Calculated properties

When manganese metastannate (R3c) is calculated with PBE (remark: not the ground state), the V/N is 12.2 Å^3/atom. In the lab, MnSnO3 (R-3) shows a volume of 12.02 Å³/atom (diffraction).